Calculated properties

HSE06 run on In3 O6 Sc1 in #7 (remark: doubtful: it includes the strain energy of another functional's geometry) finished: enthalpy of mixing ΔH_mix from the Pbcn end members In2O3 and Sc2O3 = 8.942 meV/atom
MACE-MPA-0 (machine-learned potential) run on C2 Nb1 Sc1 in #166, neutral point defect Vac_Nb, 28-atom simulation cell, with respect to the elemental phases finished: E_f = 7.38 eV
GGA-PBEsol run on PdNiGe2 in Pmn21, (100) surface, 7.0 Å film finished: electron work function = 4.60 eV
GGA-PBEsol run on Ge2 Pb1 S2 Se2 Sn1 in #1 finished: D_calc = 6.049 g/cm^3, mean nearest-neighbour (NN) spacing = 2.624 Å, a-axis lattice constant = 4.036 Å, lattice parameter b = 5.821 Å, c lattice constant = 8.109 Å, average distance from Ge to its 6 nearest neighbors = 2.829 Å
WC run on S1 Se1 W1 in #164, atomically thin sheet, 1L nanosheet (remark: doubtful) finished: E_vac − E_VBM = 5.09 eV
r2SCAN+rVV10 run on Te2 W1, point defect Sc_W in a sheet, substitution level 1/12 finished: largest on-site spin moment = 0.319 Bohr magnetons
GGA-PBE run on C2 Hf1 Nb1 in #123, (110) facet, d_slab = 6.9 Å finished: electron work function = 3.37 eV
r²SCAN run on Hf1 O4 V1 in #31, point defect Bi_V, substitution level 1/4 finished: total spin moment per cell = 1.997 Bohr magnetons, largest on-site spin moment = 1.031 Bohr magnetons
WC run on Ge1 S1 Se1 in #5, neutral point defect Ge_S, 36-atom simulation cell, with respect to the elemental phases (remark: doubtful: it includes the strain energy of another functional's geometry) finished: E_f = 1.13 eV
LDA run on 3R-WS2 in R3m, sheet, 1 layer finished: calculated energy gap = 1.91 eV [observed: WS2 (R3m): optical gap 1.95 eV (film, 1 layer, 295 K, micro-photoluminescence peak)]
revPBE+D3 run on Zn2PI in P3m1, (11-20) surface, 4.0 Å film finished: conduction band minimum below the vacuum level = 2.60 eV
GGA-PBE run on AlF3 in Pm-3m finished: V/N = 12.2 Å3/atom [observed: AlF3 (R-3c): volume 10.90 Å³/atom (diffraction)]